First-principles data

trigonal Li2Sr2Mg2O5 (space group P-3m1) by DFT-PBE → cell length a 3.343 angstrom, lattice parameter c 13.70 angstrom
CuPt-ordered InGaAs2 (space group R3m), (11-20) facet, thickness t = 4.2 Å by DFT-PBE → electron affinity (EA) 3.34 eV
HfZrO4 (space group Cmmm), (100) surface, 10.3 Å film by DFT-PBE → ionization potential 6.92 eV
monoclinic Sb4S3Se3 (space group P2/m), 2D sheet, 3 ML by DFT (LDA) → ionization potential 5.30 eV
hexagonal PdNiSi (space group P-62m) by r2SCAN+rVV10 → calculated band-gap energy 0.00 eV
Ge (space group P63/mmc) by DFT-PBE (remark: doubtful) → DOS near E_F (about ±0.4 eV) 0.456 states/eV per atom
orthorhombic FeCoP (space group Pnma) by DFT-PBEsol → cell length a 5.597 angstrom, cell parameter along the b axis 3.482 angstrom, lattice parameter c 6.446 angstrom, theoretical density 7.707 g/cm³, mean nearest-neighbour distance 2.154 angstrom, separation of the closest pair of atoms 2.120 angstrom
orthorhombic ZrPtSi2 (space group Pmn21), neutral antisite platinum on the zirconium sublattice, 32-atom supercell, elemental reference states by DFT-PBEsol → E_form 2.26 eV
tetragonal NiRu (space group P4/mmm) by DFT-PBEsol → cell length a 2.557 angstrom, lattice parameter c 3.641 angstrom, theoretical density 11.14 g/cm³, mean nearest-neighbour distance 2.557 angstrom, separation of the closest pair of atoms 2.557 angstrom
Nb3CN2 (space group P-6m2), neutral N vacancy, 24-atom cell, from the pure elements by DFT-r2SCAN → E_form 4.13 eV
orthorhombic MgGeN2 (space group Pna21), neutral N vacancy (site 1 of 2), 32-atom cell by DFT (LDA) → net spin magnetic moment per cell 0.999 μ_B, maximum local spin moment 0.157 μ_B
rhombohedral Sb2S3 (space group R-3m) by optB88-vdW → average volume per atom 25.2 Å^3/atom; vs measured: Sb2S3 (Pnma): volume = 24.25 Å³/atom (173 K, diffraction)
monoclinic Ga2AlPAs2 (space group Pm), neutral antisite phosphorus on the aluminum sublattice (next to 1 As and 3 P), 24-atom supercell, elemental reference states by PBEsol+D3(BJ) (remark: doubtful: it includes the strain energy of another functional's geometry) → E_form 2.56 eV
trigonal SnSSe (space group P3m1) by HSE03 → calculated lowest direct bandgap 1.617 eV
Ga2SeS (space group P-3m1), sheet, 1 layer by DFT-PBE (remark: doubtful: it includes the strain energy of another functional's geometry) → ΔH_f -0.61 eV atom⁻¹
trigonal YScInN3 (space group P3m1) by DFT-r2SCAN → effective mass of electrons 0.49 m_0
trigonal MoSeTe (space group P3m1), 2D sheet, 2 ML by HSE06@PBE → calculated lowest direct bandgap 1.229 eV
orthorhombic SnGeN2 (space group Ima2), (0 1 0) facet, thickness t = 11.5 Å by DFT-PBE → ionization potential 4.44 eV
Cd2Hg3SeTe4 (space group Imm2), (100) surface, 6.8 Å film by LAK → calculated band-gap energy 1.27 eV
W3MoS4Te4 (space group P3m1), neutral W vacancy (site 2 of 3), 36-atom cell by PBE+D3(BJ) → calculated HOMO-LUMO gap 0.000 eV
trigonal MgZn2O3 (space group P3m1), substitutional gallium impurity at the zinc site (site 1 of 2), substituted fraction x = 1/8 by SevenNet-0 (machine-learned potential) → substitution energy E_sub -0.01 eV
orthorhombic Hf2PbSi (space group Pmn21) by DFT-PBE → cell length a 3.999 angstrom, cell parameter along the b axis 7.435 angstrom, lattice parameter c 5.712 angstrom, theoretical density 11.58 g/cm³, mean nearest-neighbour distance 2.743 angstrom, separation of the closest pair of atoms 2.695 angstrom
hexagonal Al2CO (space group P-6m2), (11-20) facet, thickness t = 8.6 Å by DFT (LDA) → mean nearest-neighbour distance 1.920 angstrom, extent of the slab's atomic coordinates along the surface normal 7.101 angstrom, separation of the closest pair of atoms 1.870 angstrom
antifluorite Na2O, (1 1 1) facet, thickness t = 12.8 Å by DFT-PBEsol → ionization potential 3.10 eV